| compound | space group | system | expt. | theory | remark | result |
|---|---|---|---|---|---|---|
| Pd5ZnSe | P4/mmm | on the lattice of Pd5CdSe | - | MACE-MPA-0 (machine-learned potential) | - | lowest optical phonon at the zone centre (negative if imaginary) 69.24 cm⁻¹ |
| AgLiH2 | #31 | - | - | PBE | - | calculated band gap 1.7 eV |
| K2Na6Mn5O10 | Cm | - | - | r2SCAN | - | net magnetic moment 0.7 μB/atom |
| MnCoP | #189 | +1.5% uniaxial strain along [1-100] | - | MACE-MPA-0 (machine-learned potential) | - | energy relative to the unstrained cell 1.783 meV/atom; uniaxial stress, positive in tension 3.382 GPa |
| Sn3Ge2Si | Cm | -2.4% uniaxial strain along [100] | - | r2SCAN | - | lattice constant a 13.89 Å; lattice constant b 4.302 Å; lattice constant c 6.110 Å; density 5.289 g/cm³; mean distance to the nearest neighbour 2.523 Å; shortest distance from Si to its first shell of neighbours 2.380 Å |
| 4H-ZnS | - | +1% biaxial strain in the (0001) plane | unstrained ZnS (4-layer polytype, P63mc): volume 19.81 Å³/atom (diffraction) | Stillinger-Weber (force field) | - | volume 20 Å³/atom |
| Sc4AlN5 | Immm | +2.4% biaxial strain in the (010) plane, other dimensions held | - | PBEsol | - | energy relative to the unstrained cell 18.58 meV/atom; mean in-plane stress, positive in tension 11.22 GPa |
| L12 NiPt3 | #221 | -0.5% biaxial strain in the (001) plane | - | MEAM (force field) | - | energy relative to the unstrained cell 0.625 meV/atom; mean in-plane stress, positive in tension -1.441 GPa |
| PdCo | #221 | - | - | r2SCAN | - | volume 14 Å³/atom |
| CuMg4O5 | #166 | - | - | r2SCAN | - | density of states within about 0.2 eV of the Fermi level 0.429 states/eV per atom; spin polarisation near the Fermi level -100 %; largest spin moment on one atom 0.663 μB |
| HfGe3O8 | Cmmm | - | - | RPBE | - | calculated smallest direct gap 2.046 eV |
| Ni2Pd3Co | #38 | - | - | MACE-MPA-0 (machine-learned potential) | - | volume 13 Å³/atom |
| Ti2N2FBr | - | two-dimensional crystal, +0.5% biaxial strain in its plane | - | HSE06 | - | calculated smallest direct gap 1.610 eV |
| ZnAg | #221 | on the lattice of HfZn | - | PET-OMat-S (machine-learned potential) | without LO-TO splitting | highest zone-center phonon frequency 104 cm-1 |
| T2-phase NbNaO3 | - | - | NbNaO3 (Pbcm): smallest direct gap 4.45 eV (295 K, spectroscopic ellipsometry) | HSE06@PBE | - | calculated smallest direct gap 3.796 eV |
| stannite SnCdCu2Te4 | - | +1.2% biaxial strain in the (001) plane | - | PBEsol | - | energy relative to the unstrained cell 1.442 meV/atom; mean in-plane stress, positive in tension 0.667 GPa |
| FeLiP | #129 | +3% uniaxial strain along [110] | - | PET-OMAD-S (machine-learned potential) | - | volume 13 Å³/atom |
| ordered Ge0.5Si0.5O2 | #5 | +1.6% biaxial strain in the (001) plane, other dimensions held | - | PBE | - | energy relative to the unstrained cell 1.848 meV/atom; mean in-plane stress, positive in tension 1.127 GPa |
| SnSi6C7 | R3m | +3% biaxial strain in the (0001) plane | - | LAK | - | calculated band gap 1.7 eV |
| IrCu2 | P-3m1 | - | - | PET-OMAD-S (machine-learned potential) | - | bulk modulus 212 GPa |
| ZrPbO3 | #99 | -1% biaxial strain in the (001) plane | - | r2SCAN+rVV10 | - | hole mass (harmonic mean over directions) 0.564 m_e |
| HfTi2VO8 | Pmmm | -3% uniaxial strain along [001], other dimensions held | - | PBEsol | - | net magnetic moment 0.1 μB/atom |
| SnHg3Pt2 | #160 | on the lattice of Pt2In3Sn | - | PBE | - | calculated band gap 0.0 eV |
| In3AgRhGd | #51 | - | - | PBE+U | - | net magnetic moment 1.2 μB/atom |
| Nb2PAs | P-6m2 | - | - | PBEsol | - | density of states within about 0.2 eV of the Fermi level 0.413 states/eV per atom; mean Fermi velocity 3.020 10⁵ m/s |
| hcp Nb | P63/mmc | - | Nb (Im-3m): volume 18.56 Å³/atom (diffraction) | PBEsol | - | volume 18 Å³/atom |
| C | Fd-3m | +1.5% biaxial strain in the (111) plane, other dimensions held | unstrained C (diamond, Fd-3m): band gap 5.45 eV (298 K) | PBE+D4 | - | calculated band gap 4.4 eV |
| AlBiLu2O6 | #87 | - | - | PBEsol | - | mean electron effective mass 0.52 m_e |
| trirutile-type Ta2MgO6 | - | - | - | RPBE | doubtful: the k-points may have missed a band edge, or a crossing of bands | mean electron effective mass 1.69 m_e |
| In2CdO4 | #227 | on the lattice of ZnIn2O4 | - | PBE | without LO-TO splitting | highest zone-center phonon frequency 638 cm-1 |
| AgYS2 | R-3m | - | - | PBE | - | mean electron effective mass 1.16 m_e |
| Si7Ge | P-43m | - | - | LDA | - | Poisson's ratio (Hill average) 0.230; Vickers hardness (empirical estimate) 9.337 GPa; longitudinal speed of sound in a polycrystal 7.954 km/s; transverse speed of sound in a polycrystal 4.708 km/s; elastic Debye temperature 571.7 K |